Formula & Space group & Case & Method & Result & measured \\
\hline
Be$_{2}$ZnHgSe$_{4}$ & I-4 & - & SOGGA11-X & computed smallest direct gap 4.340 eV & - \\
Cu$_{2}$ZnSiS$_{2}$Se$_{2}$ & Fmm2 & - & HSE & computed smallest direct gap 1.967 eV & - \\
half-Heusler TiNiSn & F-43m & - & rSCAN & volume 17.1 Å³/atom & volume 17.44 Å³/atom (diffraction) \\
hexagonal tantalum diboride & - & - & vdW-DF-cx & volume 9.1 Å³/atom & volume 8.98 Å³/atom (diffraction) \\
B11 AgTi & - & - & PET-OMAD-S (machine-learned potential) & formation energy -0.07 eV/atom & formation enthalpy -0.01658 eV/atom (powder, direct synthesis calorimetry) \\
Zr$_{2}$CoIr$_{3}$In$_{2}$ & C222 & +2% (010) biaxial strain & HSEsol & computed band gap 0.00 eV & - \\
SrMgZn$_{2}$Si$_{2}$ & C2/m & - & GGA-PBEsol & lattice constant a 7.259 Å; lattice constant b 4.212 Å; lattice constant c 7.658 Å; density 4.239 g/cm³; mean distance to the nearest neighbour 2.632 Å; mean distance from Zn to its 7 nearest neighbours 2.722 Å & - \\
tetragonal LiYO$_{2}$ & I4$_{1}$/amd & - & HSEsol+SOC & computed band gap 5.88 eV & - \\